DFT results

* gallium arsenide (GaAs) in P63/mmc, #194: DFT (r2SCAN) V/N 19.1 Å3/atom [experiment: GaAs (F-43m): volume 22.59 Å³/atom (diffraction)]
* zinc-blende boron phosphide, -1% axial strain in the [110] direction: DFT (r2SCAN) V/N 11.5 Å3/atom [experiment: unstrained BP (F-43m): volume 11.68 Å³/atom (diffraction)]
* CsRbV2N4 in F-43m, +2% uniaxial strain along [110]: DFT-LDA V/N 17.4 Å3/atom
* Cd2PbZnSe4 in I-42m, #121: hybrid DFT (HSE06) V/N 29.7 Å3/atom
* CaNb2Ir2 in I4/mmm, #139: HISS V/N 20.3 Å3/atom
* GaAl2N3 in P63mc, #186, +1% isotropic strain within the (0001) plane: SCAN+rVV10 V/N 10.8 Å3/atom
* MoNi2Si2 in P4/mbm, #127: PET-OMat-S (machine-learned potential) V/N 12.1 Å3/atom
* CdAs2 in I4122, +1.6% uniaxial strain along [001]: hybrid DFT (HSE06) V/N 25.6 Å3/atom
* MgZn2O3 in I4/mmm, #139, +0.75% isotropic strain within the (001) plane: LAK V/N 9.9 Å3/atom
* PtAlGe in F-43m, #216: r2SCAN+SOC V/N 17.3 Å3/atom
* In6AsP2Sb3 in C2/m: DFT (r2SCAN) V/N 24.8 Å3/atom
* ZrTe2Se in P21/m, #11: rVV10 V/N 28.1 Å3/atom
* Sr2Ag in Pnnm: HISS V/N 45.5 Å3/atom
* KSnBr3 in R3c: hybrid DFT (HSE06) V/N 40.5 Å3/atom
* Sc4Au4CuAg3 in I4mm: HISS V/N 18.1 Å3/atom
* ordered Mg0.25Zn0.75Se in P3m1, #156: PET-OMat-S (machine-learned potential) V/N 24.4 Å3/atom
* Ti3Ni2In in P4/mmm, #123: DFT (r2SCAN) V/N 15.2 Å3/atom
* MgBr2 in R-3m: PET-MAD-S 1.6+D3(BJ) (machine-learned potential) V/N 26.5 Å3/atom
* BaAg5 in F-43m: hybrid DFT (HSE06) V/N 22.6 Å3/atom [experiment: BaAg5 (P6/mmm): volume 22.42 Å³/atom (diffraction)]
* half-Heusler ScAuSn in F-43m, #216, 8 GPa: MACE-MPA-0 (machine-learned potential) V/N 21.4 Å3/atom [experiment: ScAuSn (F-43m) at ambient pressure: volume 22.04 Å³/atom (diffraction)]
* LiAu2Sn in Fm-3m, #225: WC V/N 17.9 Å3/atom
* Si4Ge3C in Cm, #8: PET-MAD-S 1.6 (machine-learned potential) V/N 18.1 Å3/atom
* zinc-blende ZnSe in F-43m, +1.5% uniaxial strain along [110]: mBEEF V/N 23.2 Å3/atom [experiment: unstrained ZnSe (F-43m): volume 22.55 Å³/atom (diffraction)]
* ZrTi2C in Cmmm: DFT (r2SCAN) V/N 15.9 Å3/atom
* ScTiPtGa in P4mm, #99: HSE12 V/N 16.6 Å3/atom
* 2H-tantalum disulfide, -1.5% isotropic strain within the (0001) plane: r2SCAN+D3(BJ) V/N 18.7 Å3/atom [experiment: unstrained TaS2 (P63/mmc): volume 19.18 Å³/atom (diffraction)]
* Cu2TlAlOSe3 in P1: r2SCAN+D3(BJ)-ATM V/N 20.1 Å3/atom
* ordered ZnGe0.5Si0.5N2 in I-4, #82: DFT (PBEsol) V/N 10.7 Å3/atom
* CrCoNi3 in Cm, #8: DFT (r2SCAN) V/N 10.9 Å3/atom
* CaMgIn4O8 in Pm, #6: DFT (r2SCAN) V/N 13.9 Å3/atom
* FrInO2 in I-42d, #122: PET-MAD-S 1.6 (machine-learned potential) V/N 21.9 Å3/atom
* LaPdSn in P-62m, #189: SevenNet-l3i5 (machine-learned potential) V/N 24.4 Å3/atom